Calculated properties

Task: estimate the LDA result for W2CoB2 (Immm).
Answer: calculated E_gap 0.0 eV

Task: estimate the rVV10 result for C2 F6 O3 (P-1) (external pressure of 6 GPa).
Answer: atomic volume 10 Å³ per atom
Experiment gives C2 F6 O3 (P-1) at ambient pressure a volume of 12.73 Å³/atom (diffraction).

Q: What does r2SCAN+D3(BJ) give for beta-InSe (P63/mmc) (-1% uniaxial strain along [11-20])?
A: The lowest optical phonon frequency at Γ (imaginary shown as negative) is 16.39 cm⁻¹.

Q: What does r²SCAN give for Co1 Ga1 Pt1 Ti1 (I-4m2) (external pressure of 2 GPa)?
A: The ΔV/V_0 is -0.936 %.

Task: estimate the PBEsol result for Li2 O3 Ti1 (Cmmm).
Answer: average electron effective mass 0.88 m0

Task: estimate the MACE-MPA-0+D3(BJ) (machine-learned potential) result for Ca2SeTe (R-3m).
Answer: formation enthalpy -1.9 eV/atom

Q: What does PBEsol+SOC give for As4 Ba2 Co3 Ir1 (C222) (remark: doubtful: it includes the strain energy of another functional's geometry)?
A: The ΔH_mix relative to BaIr2As2 (I4/mmm) and BaCo2As2 (I4/mmm) is 4.051 meV per atom.

Task: estimate the r²SCAN result for Al1 In1 Li2 S3 Se1 (P1).
Answer: average distance d_avg from S to the 4 nearest atoms 2.410 Å

Q: What does r2SCAN+D3(BJ) give for Sb2Te3 (C2/m)?
A: The unit cell dimension a is 7.416 Å, the lattice constant b is 4.277 Å, the lattice parameter c is 10.63 Å, the density ρ is 6.346 g/cm^3, the mean nearest-neighbor separation is 3.028 Å and the average distance d_avg from Sb to the 6 nearest atoms is 3.080 Å.
Experimentally, Sb2Te3 (trigonal, R-3m) has a density of 6.505 g/cm³.

Q: What does HSE06 give for MgCdS2 (P3m1) (-1% uniaxial strain along [1-100])?
A: The calculated E_gap is 2.8 eV.

Q: What does BEEF-vdW give for Ge1 Ir1 Pd1 Si1 (Pmn21)?
A: The atomic volume is 16 Å³ per atom.

Q: What does r²SCAN give for Ta8Si3Ge (P422)?
A: The formation enthalpy is -0.5 eV/atom.

Task: estimate the HSE06 result for Al3 Ni2 (Immm) (+2% (100) biaxial strain, out-of-plane dimension fixed) (remark: doubtful: it relaxed to a cell whose proportions differ from the given one's by over 8%).
Answer: calculated E_gap 0.0 eV

Task: estimate the LDA result for Cs1 K1 Rb1 Sb1 (F-43m).
Answer: average electron effective mass 0.11 m0

Task: estimate the r2SCAN+SOC result for ordered Ga0.25Al0.75 (Cmmm).
Answer: electronic DOS in a window of about ±0.2 eV centered on the Fermi energy 0.362 states/eV per atom

Q: What does r2SCAN+D3(BJ) give for ordered Si0.25Ge0.75S2 (P1)?
A: The atomic volume is 24 Å³ per atom.

Q: What does PBEsol give for Te1 Ti2 (P63/mmc)?
A: The formation enthalpy is -0.3 eV/atom.

Task: estimate the r²SCAN result for AlBN2 (P3m1) (+2.25% shear strain between [11-20] and [1-100]).
Answer: calculated E_gap 4.8 eV

Task: estimate the PBEsol result for Al2 As1 In4 Sb5 (P3m1).
Answer: bulk elastic modulus 48 GPa

Q: What does PBEsol give for Cd4 S5 Te2 Zn3 (R3m) (+1% (0001) biaxial strain, out-of-plane dimension fixed) (remark: without LO-TO splitting)?
A: The highest optical phonon frequency at Γ is 315 cm⁻¹.

Q: What does PBEsol give for YAsTe (P4/nmm)?
A: The atomic volume is 24 Å³ per atom.

Task: estimate the PET-MAD-S 1.6 (machine-learned potential) result for Ta2Al (Fmmm).
Answer: formation enthalpy -0.2 eV/atom
In experiments on Ta2Al (P42/mnm), the formation enthalpy is -34.2 kJ/mol (298 K, Knudsen effusion mass spectrometry).

Task: estimate the r²SCAN result for Rb (Fddd).
Answer: electronic DOS in a window of about ±0.2 eV centered on the Fermi energy 0.856 states/eV per atom, mean Fermi speed 6.802 10⁵ m/s and energy relative to bcc 61.41 meV per atom

Task: estimate the PET-MAD-S 1.6 (machine-learned potential) result for ScIn3AlN5 (R3m) (remark: without LO-TO splitting).
Answer: highest optical phonon frequency at Γ 756 cm⁻¹